When HfZrSi2O8 in I-4 is calculated with HSE06@PBE, the computed E_gap is 6.52 eV. When orthorhombic WMo₃Te₈ in Imm2 (+0.5% axial strain in the [100] direction) is calculated with rev-vdW-DF2 (remark: doubtful: the k-points may have missed a band edge, or a crossing of bands), the computed E_gap is 0.72 eV. When orthorhombic PbSnSSe in Amm2 (+0.8% axial strain in the [100] direction) is calculated with HSE06@PBE (remark: doubtful: the step to a band edge, which was taken from another method's bands, may not hold here), the computed E_gap is 1.16 eV. When In2Ga2SbBi3 in Pm is calculated with SCAN, the computed E_gap is 0.00 eV. When tetragonal SnZnO₂ in P4mm is calculated with r²SCAN+rVV10, the computed E_gap is 1.66 eV. When trigonal Sn₂Cd₄Se₃Te₃ in P3m1 is calculated with HSE06@PBE, the computed E_gap is 1.00 eV. When monoclinic Na₂H₂OS in Pm (+0.8% axial strain in the [001] direction) is calculated with DFT (PBEsol), the computed E_gap is 2.78 eV. We ran GW (G₀W₀@PBE) on 2H-WSe2 in P63/mmc (-3.6% uniaxial strain along [0001], other dimensions held) (remark: doubtful) and found that its computed E_gap is 0.95 eV. Experiment gives unstrained WSe2 (P63/mmc) a band gap of 1.2 eV (indirect). When orthorhombic W₂MoSi₆ in C222 (at 8 GPa) is calculated with DFT (r2SCAN), the computed E_gap is 0.00 eV. When Mo2S3Te in P3m1 is calculated with HSE06@PBE, the computed E_gap is 0.84 eV. We ran WC on ilmenite-type sodium bismuthate(V) and found that its computed E_gap is 1.10 eV. When it is measured, the band gap is 2.6 eV. We ran DFT (PBEsol) on B11 TiAg in P4/nmm (-0.8% biaxial strain in the (110) plane) and found that its computed E_gap is 0.00 eV. We ran DFT (r2SCAN) on cubic Ba₂TiMnO₆ in Fm3̄m (remark: not the ground state) and found that its computed E_gap is 1.44 eV. We ran HSE06@PBE on SnSi3O8 in C2 (+1% uniaxial strain along [001]) and found that its computed E_gap is 5.50 eV. When hexagonal InGaS₂ in P6̄m2 (uniaxial ε_[11̄00] = -2.25%, ε_⊥ = 0) is calculated with HSE06@PBE, the computed E_gap is 1.97 eV. When cubic GeTiO₃ in Pm3̄m is calculated with GW (G₀W₀@LDA) (remark: doubtful: the step to a band edge, which was taken from another method's bands, may not hold here), the computed E_gap is 3.21 eV. We ran MS2 on tetragonal CsCo₂As₂ in I4/mmm and found that its computed E_gap is 0.00 eV. When trigonal SnSi₂Ge₃ in P3m1 (uniaxial ε_[0001] = +1%, ε_⊥ = 0) is calculated with B3LYP, the computed E_gap is 1.05 eV. We ran DFT (LDA) on Ta2Mo2O11 in R-3m (+0.75% uniaxial strain along [11-20]) and found that its computed E_gap is 2.40 eV. We ran HSE06@PBE on orthorhombic AlGaAsP in Pmm2 (+2.4% isotropic strain within the (010) plane) and found that its computed E_gap is 1.97 eV. We ran DFT (LDA) on cubic ZnCo₂S₄ in Fd3̄m (+2.4% isotropic strain within the (110) plane) and found that its computed E_gap is 0.35 eV. When IrNiSi2 in Pmm2 is calculated with rSCAN, the computed E_gap is 0.00 eV. We ran hybrid DFT (HSE06) on trigonal GaAlN₂ in P3m1 (ordering with P3m1 symmetry, 17% of pairs unlike) and found that its computed E_gap is 3.95 eV. When Si3C5 in P-43m (-0.75% biaxial strain in the (001) plane) is calculated with HSE06@PBE, the computed E_gap is 2.22 eV. When rhombohedral Bi₂SeTe₂ in R3̄m is calculated with HSEsol, the computed E_gap is 0.33 eV. In experiments on Bi2SeTe2 (R-3m), the band gap is 0.3 eV (n-type). When tetragonal ZnBi₂O₆ in P4₂/mnm is calculated with DFT (LDA), the computed E_gap is 0.00 eV. Experimentally, ZnBi2O6 (P42/mnm) has a band gap of 1.8 eV (approximate, n-type conductor). When rhombohedral zinc metasilicate in R32 (-2% axial strain in the [0001] direction) is calculated with DFT (PBEsol), the computed E_gap is 3.25 eV. When Sc2FeAl3 in R-3m (on the lattice of Lu2FeAl3) is calculated with LDA (VWN), the computed E_gap is 0.00 eV. We ran HSE06+D3(BJ) on orthorhombic InS in Pnnm and found that its computed E_gap is 1.62 eV. Experimentally, it has a band gap of 1.9 eV (orthorhombic). We ran HSE06@PBE on Ge6SeTe5 in Cm (-1% biaxial strain in the (001) plane) and found that its computed E_gap is 0.70 eV. When a 2D sheet of WMoS₄ (uniaxial strain ε_yy = +2%, y in-plane and ⊥ shortest lattice vector) is calculated with HSE03, the computed E_gap is 2.09 eV. We ran DFT (PBE) on rhombohedral Bi₃AlO₆ in R3 and found that its computed E_gap is 2.26 eV.